Computed values

* Li2NiMn3O8 in R-3m, +1% biaxial strain in the (0001) plane: PBE (remark: not the ground state; doubtful) magnetic moment 0.79 μ_B/atom; vs experiment: unstrained LiNi0.5Mn1.5O4 (alloy, spinel): saturation moment per atom = 0.469 μB (4.2 K)
* Ba2CoTaO6 in P4/mmm: PBE magnetic moment 0.30 μ_B/atom
* Zn2Cr2Nb2O9 in P1: r2SCAN magnetic moment 0.53 μ_B/atom
* Co2Si in Pnma, spins ferromagnetic: WC magnetic moment 0.16 μ_B/atom
* Tl2MnCoBr6 in P-3m1, +1.5% (0001) biaxial strain: PBE magnetic moment 0.79 μ_B/atom
* Fe3Sn in Pm-3m: PBEsol magnetic moment 1.63 μ_B/atom; vs experiment: Fe3Sn (P63/mmc): saturation moment per atom = 1.7 μB (single crystal, 2 K, SQUID magnetometry)
* ZrVSe4 in Pc, +1.6% biaxial strain in the (001) plane: LAK magnetic moment 0.17 μ_B/atom
* CuNiO2 in P2/m, on the lattice of MnNiO2: LDA magnetic moment 0.00 μ_B/atom